DFT results

| formula | symmetry | system | measured | theory | remark | result |
|---|---|---|---|---|---|---|
| SnSiO4 (010) surface | Cmmm | 6.5 Å slab | - | HSE06@PBE | - | electron affinity 5.69 eV |
| ScIn2GaO6 | R3 | - | - | r2SCAN | - | calculated widest gap near the Fermi level 3.069 eV; calculated gap between filled and empty levels 3.069 eV |
| HYO2 | Pmn21 | - | - | MACE-MPA-0 (machine-learned potential) | - | formation energy -2.79 eV per atom |
| ScAlO3 | R3c | - | ScAlO3 (perovskite, Pnma): shear modulus = 140 GPa (isotropic aggregate) | PBE | - | hole mass (harmonic mean over directions) 1.114 m_e; shear modulus (Hill average) 98.06 GPa; Young's modulus (Hill average) 248.9 GPa; elastic constant C11 363.6 GPa; elastic constant C12 165.0 GPa |
| Au2AgSn | P-6m2 | - | - | PBEsol | - | lowest optical phonon at the zone centre (negative if imaginary) 77.74 cm⁻¹ |
| Sn2Pt2S7Se | Cm | - | - | PET-OMat-S+D3(BJ) (machine-learned potential) | without LO-TO splitting | highest zone-center phonon 337 cm⁻¹ |
| Cu (111) surface | Fm-3m | 12.3 Å slab | - | PBEsol | - | density of states within about 0.2 eV of the Fermi level 0.315 states/eV per atom |
| ZrSnSSe3 | Cm | hafnium-for-zirconium substitution (Hf_{Zr}) (site 2 of 2), 1/6 substitution | - | PBE+D3(BJ) | - | substitution energy -0.04 eV |
| cristobalite-like BPO4 | - | tin-for-phosphorus substitution (Sn_{P}), 1/5 substitution | - | PBEsol | - | substitution energy 6.14 eV |
| MnP-type PdSi | Pnma | - | formation enthalpy = -57.7 kJ/mol (298 K) | LDA | doubtful: it includes the strain energy of another functional's geometry | formation energy -0.60 eV per atom |
| Hf2TiC3 | P-3m1 | manganese-for-titanium substitution (Mn_{Ti}), 1/4 substitution | - | r2SCAN+rVV10 | doubtful: it includes the strain energy of another functional's geometry | substitution energy 2.76 eV |
| Ba3Si4 | P42/mnm | - | formation enthalpy = -355 kJ/mol (give or take 0.032, by Knudsen effusion) | PBEsol+D3(BJ) | doubtful: it includes the strain energy of another functional's geometry | formation energy -0.54 eV per atom |
| MgCdI4 | C2/m | - | - | PBE+D3(BJ) | - | volume 34.6 Å³ per atom |
| HfZrS4 | C2/m | two-dimensional crystal, 2-layer slab | - | PBE+D3(BJ) | - | ionization energy 6.35 eV |
| Cs2TiBrICl4 (100) surface | I4mm | 11.1 Å slab | - | B3LYP | - | calculated smallest direct gap 2.818 eV |
| KCrAs2S7 | C2 | - | - | PBEsol | - | largest spin moment on one atom 2.680 μB |
| IrPdGe2 | Pmc21 | - | - | PET-OMat-S (machine-learned potential) | - | volume 16.3 Å³ per atom |
| Pa | Fm-3m | Hf substituting for Pa, 1 in 27 | - | PBEsol | - | substitution energy 0.27 eV |
| ScInN2 (11-20) surface | R-3m | 6.5 Å slab | - | r2SCAN | - | surface energy 2.20 J/m² |
| Ta2TiC3 (100) surface | C2/m | 19.8 Å slab | - | optB88-vdW | - | density of states within about 0.2 eV of the Fermi level 0.332 states/eV per atom |
| Sb4Se3Te2S | Cm | - | - | LDA | doubtful: it includes the strain energy of another functional's geometry | energy of mixing from Sb4Se3Te3 and Sb4Se3S3 in the P-1 structure 7.883 meV/atom |
| Cd2SeTe | R3m | neutral Te vacancy, under -1.2% of biaxial strain in the (0001) plane ({111} on the underlying cubic axes), 28-atom cell, from the pure elements | - | LAK | doubtful: it includes the strain energy of another functional's geometry | formation energy 1.70 eV |
| MgAl4 (010) surface | P-1 | 14.1 Å slab | - | PBEsol | - | work function 4.03 eV |
| ilmenite-type LiAsO3 (11-20) surface | R-3 | 9.6 Å slab | - | LDA | - | mean distance to the nearest neighbour 1.815 Å; distance between the film's outermost nuclei 9.543 Å; shortest distance between two atoms 1.664 Å |